With GGA-PBE, we obtain for InGa₃P₃As (space group Amm2, orthorhombic) an enthalpy of mixing ΔH_mix from the Amm2 end members In₄P₃As and Ga₄P₃As of 37.15 meV atom⁻¹. Calculations on an As_S center (site 3 of 3) in Lu₄S₅O (space group C2, monoclinic) (20% As-doped) with r²SCAN yield a total spin magnetic moment of the cell of 1 Bohr magnetons and a largest atomic spin magnetic moment of 0.399 Bohr magnetons. With GLLB-SC, we obtain for cubic CsPbBr3 (space group Pm-3m) a mh* (harmonic average over directions) of 0.201 m0. Experimentally, CsPbBr3 (Pnma) has a hole mass of 0.26 m_e (angle-resolved photoelectron spectroscopy). Calculations on the (111) facet of fluorite-type nickel disilicide (18.7 Å thin film) with DFT-LDA (remark: doubtful: it includes the strain energy of another functional's geometry) yield an E_surf of 1.34 J/m2. With GGA-PBE, we obtain for the (11-20) surface of W2MoTaN4 (space group P3m1) (7.2 Å film) an E_surf of 2.52 J/m2. With GGA-PBEsol, we obtain for ZrWC2 (space group P-6m2) a cell length a of 3.034 Å, a c of 5.776 Å, a mass density of 10.79 g/cm3, a ⟨dNN⟩ of 2.231 Å and a minimum interatomic distance of 2.189 Å. Calculations on the (112̄0) facet of GaAl₂P₂As (space group P3m1, trigonal) (5.9 Å thin film) with HSE06@PBE yield a theoretical VBM–CBM gap of 1.01 eV. With GGA-PBEsol, we obtain for CuSn4 (space group Ccce) a Debye temperature ΘD from the average sound velocity of 178.2 K. With GGA-PBEsol, we obtain for Si₅GeN₈ (space group Pm, monoclinic) a theoretical largest spacing between adjacent energy levels near the Fermi level of 3.847 eV and a theoretical energy gap between occupied and unoccupied states of 3.847 eV. With r2SCAN+rVV10, we obtain for Lu₃ScAu₄Sn₄ intermetallic (space group P4̄3m, cubic) a theoretical VBM–CBM gap of 0.15 eV. With GGA-PBE, we obtain for Mn substituting for Fe (site 1 of 2) in Fe2CoNiB4 (space group Pm) (1 in 8) a cell length a of 3.978 Å, a cell length b of 2.982 Å, a c of 5.340 Å, an avg. dopant–NN distance (7 neighbors) of 2.139 Å and a lattice volume change on a per-atom basis of 0.394 %. With GGA-PBE, we obtain for HfNbAlC (space group P-6m2) a DOS near EF (about ±0.4 eV) of 0.324 states/eV per atom. Calculations on Al₄N₃F₃ (space group C2, monoclinic) with GGA-PBE yield a bulk modulus B of 139 GPa. With revPBE+D3(BJ), we obtain for the (010) surface of MgZnO2 (space group Pmmn) (6.4 Å film) an electron affinity (EA) of 2.78 eV. With GGA-PBEsol, we obtain for the (100) facet of TaNbAsP (space group Imm2, orthorhombic) (6.7 Å thin film) a ⟨dNN⟩ of 2.471 Å, an extent of the slab's atomic coordinates along the surface normal of 5.354 Å and a minimum interatomic distance of 2.366 Å. Calculations on the (100) surface of Ag2PAs2Br (space group Pmn21) (5.6 Å film) with PET-OMat-S (machine-learned potential) (remark: doubtful: the cells may differ in a second way, such as a distortion that only some of them made, so their differences needn't come from the stated change) yield an E_surf of 0.10 J/m2. Calculations on the (110) facet of MnCo₂Ni intermetallic (space group Pmm2, orthorhombic) (8.2 Å thin film) with DFT-LDA yield a DOS near EF (about ±0.2 eV) of 1.567 states/eV per atom, a spin polarization P close to the Fermi level of -17.57 % and a largest atomic spin magnetic moment of 3.448 Bohr magnetons. With GGA-PBE, we obtain for the (100) facet of Ni₂AlBi intermetallic (space group Pmn2₁, orthorhombic) (3.9 Å thin film) a work function Φ of 4.08 eV. With GGA-PBEsol, we obtain for Ga substituting for Hg in Cd2HgSSe2 (space group Imm2) (1 in 5) a cell length a of 4.221 Å, a cell length b of 4.295 Å, a c of 17.86 Å, an avg. dopant–NN distance (4 neighbors) of 2.419 Å and a lattice volume change on a per-atom basis of -0.675 %. Calculations on a neutral v_C center (4-fold site) in SbVC₂ (space group R3m, rhombohedral) (28-atom simulation cell) with GGA-PBE yield a theoretical largest spacing between adjacent energy levels near the Fermi level of 0.253 eV and a theoretical energy gap between occupied and unoccupied states of 0.000 eV. Calculations on the (010) facet of AlBN₂ (space group Pmc2₁, orthorhombic) (20.1 Å thin film) with PET-OMat-S (machine-learned potential) yield an E_surf of 2.75 J/m2. Calculations on an isolated sheet of boron nitride (BN) (space group Fmm2, orthorhombic) (3 monolayers) with TPSS yield an ionization potential (IP) of 5.67 eV. With GGA-PBEsol, we obtain for double perovskite MgLa₂TiO₆ a cell length a of 5.524 Å, a cell length b of 5.574 Å, a c of 9.567 Å, a mass density of 6.151 g/cm3, a ⟨dNN⟩ of 2.052 Å and a cell angle beta (conventional cell) of 125.2 °. In the lab, it shows a = 5.564 Å (powder XRD, on the paper's own axes). With GGA-PBE, we obtain for HfZr5N6O3 (space group Cm) (remark: doubtful: it includes the strain energy of another functional's geometry) an enthalpy of mixing ΔH_mix from the Cm end members Hf₂N₂O and Zr₂N₂O of 2.442 meV atom⁻¹. With DFT-LDA, we obtain for AgIn (space group P3m1) a mean Fermi speed of 9.348 10⁵ m/s. Calculations on the (112̄0) facet of tin germanide (SnGe₃) (space group P3m1, trigonal) (H-passivated thin film, t = 4.2 Å) with GGA-PBEsol yield an electron affinity (EA) of 2.86 eV. Calculations on Al substituting for Ge in GeSi3O8 (space group P2/m) (1 in 4) with BLYP (remark: doubtful: it includes the strain energy of another functional's geometry) yield a substitutional energy of -3.35 eV. Calculations on S substituting for Sb in In3P2Sb (space group P3m1) (1 in 4) with GGA-PBEsol yield a cell length a of 4.289 Å, a c of 10.49 Å, an avg. dopant–NN distance (4 neighbors) of 2.653 Å and a lattice volume change on a per-atom basis of -1.627 %. With rev-vdW-DF2, we obtain for GeBi2Se4 (space group R3m) an electron effective mass m* of 0.31 m0. With GGA-PBE, we obtain for a neutral Ga vacancy (site 1 of 2) in InGaAl2N4 (space group Cm) (32-atom cell, from the pure elements) a formation enthalpy of 6.63 eV. With GGA-PBEsol, we obtain for a P_Si center (site 1 of 5) in TiSi₅C₆ (space group P3m1, trigonal) (20% P-doped) a cell length a of 3.110 Å, a c of 15.31 Å, an avg. dopant–NN distance (4 neighbors) of 1.859 Å and a lattice volume change on a per-atom basis of -0.683 %. Calculations on α-lead difluoride (space group Pnma, orthorhombic) with r²SCAN yield a theoretical largest spacing between adjacent energy levels near the Fermi level of 4.764 eV and a theoretical energy gap between occupied and unoccupied states of 4.764 eV. Measurements on PbF2 (cubic, Fm-3m) find a band gap of 5.0 eV.